{"compound": "FeMn₃Al₂", "space_group": "P4/mmm", "method": "DFT-HSE06", "mean density of states in a window of roughly ±0.4 eV centred on E_F [states/eV per atom]": 0.340, "spin polarisation near the Fermi level [%]": -32.82, "highest spin moment of any atom [Bohr magnetons]": 4.012}
{"compound": "TaCu", "space_group": "Cmcm", "method": "MACE-MPA-0 (machine-learned potential)", "compression modulus [GPa]": 153}
{"compound": "rutile hafnium dioxide", "system": "(001) plane strained biaxially by +1%", "method": "PET-OMat-S (machine-learned potential)", "V/N [Å^3/atom]": 12.9, "experimental value": "unstrained HfO2 (P21/c): volume = 11.53 Å³/atom (diffraction)"}
{"compound": "LuScAu₂O₆", "space_group": "P2/m", "method": "DFT-r2SCAN", "remark": "doubtful", "static dielectric constant κ": 18.7}
{"compound": "HfTiIr2", "space_group": "Imma", "method": "r2SCAN+SOC", "enthalpy of formation [eV atom⁻¹]": -0.95}
{"compound": "CsCl-type calcium monotelluride", "system": "under an applied pressure of 1.5 GPa", "method": "r2SCAN+rVV10", "ΔH relative to the NiAs structure type [meV atom⁻¹]": 282.9}
{"compound": "ordered Ca₂Ta₀.₅Nb₀.₅N₃", "space_group": "C2", "method": "SevenNet-l3i5 (machine-learned potential)", "V/N [Å^3/atom]": 13.3}
{"compound": "YbIn₂Sb₂", "space_group": "P3̄m1", "method": "rVV10", "remark": "doubtful: it relaxed to a cell whose proportions differ from the given one's by over 8%", "enthalpy of formation [eV atom⁻¹]": -0.27}
{"compound": "Ca₂SiF₈", "space_group": "C2/m", "system": "lattice parameters set to Sr₂SiF₈ values", "method": "DFT-r2SCAN", "remark": "without LO-TO splitting", "top zone-centre optical mode [1/cm]": 770}
{"compound": "MgZn₂O₃", "space_group": "I4̄m2", "method": "DFT-PBEsol", "softest optical mode frequency at q = 0 (negative if unstable) [1/cm]": 113.0, "κ_l,avg (300 K) [W/m·K]": 31.28, "phonon thermal conductivity perpendicular to the c-axis at 300 K [W/m·K]": 34.66, "orientation-averaged phonon thermal conductivity at 300 K for isotopically pure material [W/m·K]": 33.72}
{"compound": "Zr₃AuZn₂", "space_group": "P4mm", "method": "DFT-PBEsol", "mean density of states in a window of roughly ±0.2 eV centred on E_F [states/eV per atom]": 0.484, "G_VRH [GPa]": 40.09, "VRH-averaged elastic modulus E [GPa]": 108.4, "stiffness matrix element C11 [GPa]": 152.8, "stiffness matrix element C12 [GPa]": 98.33, "stiffness matrix element C13 [GPa]": 113.2}
{"compound": "ordered Sc₀.₇₅Al₀.₂₅N", "space_group": "Pm3̄m", "system": "under an applied pressure of 4 GPa", "method": "DFT-r2SCAN", "V/N [Å^3/atom]": 10.6}